- rhombohedral Sr₂NF (strontium nitride fluoride) [R-3m, no. 166]: PBEsol (remark: without LO-TO splitting) top zone-centre optical mode 426 cm^-1
- Co2FeAl [Fm-3m], +1.5% uniaxial strain along [111]: EAM (force field) (remark: without LO-TO splitting) top zone-centre optical mode 341 cm^-1
- monoclinic Cd₃SbBr₂Cl [Pm, no. 6]: PET-OMAD-S (machine-learned potential) (remark: without LO-TO splitting) top zone-centre optical mode 242 cm^-1
- cubic La₃CoSb [Pm-3m, no. 221]: r2SCAN (remark: doubtful; without LO-TO splitting) top zone-centre optical mode 129 cm^-1
- trigonal Ir₂Si₃ [P-3m1, no. 164]: PET-OMat-S (machine-learned potential) (remark: without LO-TO splitting) top zone-centre optical mode 326 cm^-1
- tetragonal BaMnRhP₂ [I-4m2, no. 119]: PBEsol (remark: without LO-TO splitting) top zone-centre optical mode 402 cm^-1
- triclinic ZnGeO₃ (zinc metagermanate) [P-1, no. 2], on the lattice of ZnTiO3: r2SCAN+D3(BJ) (remark: without LO-TO splitting) top zone-centre optical mode 815 cm^-1
- tetragonal AgYSn₂ [P4/mmm, no. 123], on the lattice of MgYSn2: r2SCAN (remark: without LO-TO splitting) top zone-centre optical mode 173 cm^-1
- monoclinic LiLu₂TaO₆ [P2₁/c, no. 14]: r2SCAN (remark: without LO-TO splitting) top zone-centre optical mode 757 cm^-1
- rhombohedral CdCN₂ (cadmium carbodiimide) [R-3m, no. 166], +1.5% shear strain between [0001] and [11-20]: PET-OMat-S (machine-learned potential) (remark: without LO-TO splitting) top zone-centre optical mode 2028 cm^-1
- layered lithium cobalt dioxide: r2SCAN (remark: without LO-TO splitting) top zone-centre optical mode 609 cm^-1; vs measured: highest zone-centre phonon 595 cm⁻¹ (rhombohedral layered, Raman spectroscopy)
- Al2NP [Pmn21]: PBEsol+D3 (remark: without LO-TO splitting) top zone-centre optical mode 624 cm^-1
- monoclinic Nb₂O₅ (diniobium pentoxide) [C2/m, no. 12]: PET-OMAD-S (machine-learned potential) (remark: doubtful: a label or description may not fit the structure that was computed; without LO-TO splitting) top zone-centre optical mode 939 cm^-1; vs measured: highest zone-centre phonon 995 cm⁻¹ (N, 298 K)
- rhombohedral ZnSiN₂ (zinc silicon nitride) [R3m, no. 160]: PBEsol (remark: without LO-TO splitting) top zone-centre optical mode 1000 cm^-1
- orthorhombic Ca₂ZnNi₂ [Immm, no. 71], +0.8% biaxial strain in the (100) plane: r2SCAN (remark: without LO-TO splitting) top zone-centre optical mode 218 cm^-1
- Sc3AgGa2 [P4/mmm]: HSE06 (remark: without LO-TO splitting) top zone-centre optical mode 224 cm^-1